Computed values

TlNO3-III (space group Pnma) / r²SCAN / volume per atom 15.1 Å3/atom; vs expt.: volume 15.61 Å³/atom (300 K, diffraction)
CuIn$_{3}$P$_{2}$Te$_{2}$ (space group P$\bar{4}$m2, no. 115) / HSE06 / computed minimum vertical gap between the valence and conduction bands 0.75 eV
Sn$_{2}$Se$_{3}$(0001) slab (space group P$\bar{3}$m1, no. 164) / r²SCAN (remark: on (0001), C nearest to Sn, O to Se and Sn) / energy barrier for CO$_{2}$ dissociation from the molecularly adsorbed state (r²SCAN) 3.85 eV / dissociative adsorption barrier of gas-phase CO$_{2}$ (r2SCAN) 3.783 eV / E$_{TS}$(CO$_{2}$ dissociation, r²SCAN) 3.78 eV
FeB (space group Cmcm) / r²SCAN (remark: another defect is cheaper) / lowest antisite pair formation energy 4.44 eV